DFT results

| formula | symmetry | system | theory | result | observed |
|---|---|---|---|---|---|
| Sr4GeSeI2 | P2/m | - | TM | E_f -1.51 eV atom⁻¹ | - |
| Cd4SSe2Te | P-4m2 | - | PBEsol+U+SOC | mean atomic volume 28.6 Å³/atom | - |
| KLiGeF6 | P312 | - | r²SCAN+D3(BJ)-ATM | mean atomic volume 14.1 Å³/atom | - |
| BaAgPO4 | I-4 | - | AM05 | reciprocal of the direction-averaged inverse hole effective mass 6.080 m_0 | - |
| GaP2 | Pa-3 | on the lattice of SiP2 | HSE12s | calculated electronic band gap 0.00 eV | - |
| Ba3V2O8 | R-3m | - | HSE06 hybrid DFT | calculated smallest valence-to-conduction band gap at the same k-point 5.552 eV | optical gap = 3.57 eV (powder, diffuse reflectance edge) |
| Ti4MoWAl6 | C2/m | +0.8% uniaxial strain along [010] | r2SCAN meta-GGA | mean atomic volume 15.7 Å³/atom | - |
| LaIrSn3 | I4mm | - | N12 | lowest ω_opt(Γ) (< 0 if imaginary) 65.56 cm-1 | - |
| calcium magnesium oxide (CaMgO2) | Pmmn | under biaxial strain of +0.8% in the (001) plane | HSE06 hybrid DFT | calculated smallest valence-to-conduction band gap at the same k-point 5.838 eV | - |
| AlIn3N2PAs | P1 | uniaxially strained by -2% along [001] | r²SCAN+D3(BJ)-ATM | total energy per atom referenced to zero strain 2.921 meV atom⁻¹; applied uniaxial stress (σ > 0 for tension) -2.436 GPa | - |
| GaAl4PAs4 | Imm2 | at p = 3 GPa | DD-RSH-CAM | calculated smallest valence-to-conduction band gap at the same k-point 2.383 eV | - |
| Co3Ag2Ru3 | P3m1 | with the lattice vectors of Co3Ag2Cu3 | HSE12s | magnetization M 1.44 Bohr magnetons per atom | - |